Calculated properties

* Ba2Cd2SbAs2 (C2/m): r²SCAN+rVV10 volume 30 Å³ per atom
* RbYO2 (P63/mmc): a fit to the RPA's screening (on r²SCAN's bands) inverse range of the screening 1.40 Å⁻¹
* Ba2Pd2Si (Fdd2): DFT (r2SCAN) energy of formation -0.7 eV per atom
* dialuminum tritelluride (Cc): DFT (r2SCAN) net moment 0.0 μB per atom
* CsPdCl3 (Ibam): DFT (r2SCAN) energy of formation -1.4 eV per atom
* MgGa2 (P63/mmc), at: M: PBEsol, harmonic lowest optical phonon at Γ (negative if imaginary) by PBEsol 88 cm⁻¹, highest phonon at Γ without the LO shift by PBEsol 220 cm⁻¹, lowest phonon among the waves that double the cell (negative if imaginary) by PBEsol 2 cm⁻¹, most imaginary phonon (negative, or 0 if there is none) by PBEsol 0 cm⁻¹, top of the phonon spectrum by PBEsol 241 cm⁻¹, mean phonon frequency by PBEsol 145 cm⁻¹
* LiYGe (P-62m): DFT (r2SCAN) spin polarisation of the current, negative for the minority spin 0.0 %
* RbBaIrH6 (F-43m): DFT (PBEsol) energy of formation -0.6 eV per atom
* GeWO4 (P2/c): r²SCAN+rVV10 volume 14 Å³ per atom
* HfOCl2 (Immm): r²SCAN+rVV10 energy of formation -2.6 eV per atom
* Ti3AlC (Pm-3m): DFT (r2SCAN) density 4.19 g/cm³, energy above competing phases -10 meV/atom, cohesive energy 5.72 eV/atom, states at Fermi level 0.53 per eV per atom
* KRh2P2 (I4/mmm): DFT (r2SCAN) volume 20 Å³ per atom [experiment: volume = 19.59 Å³/atom (diffraction)]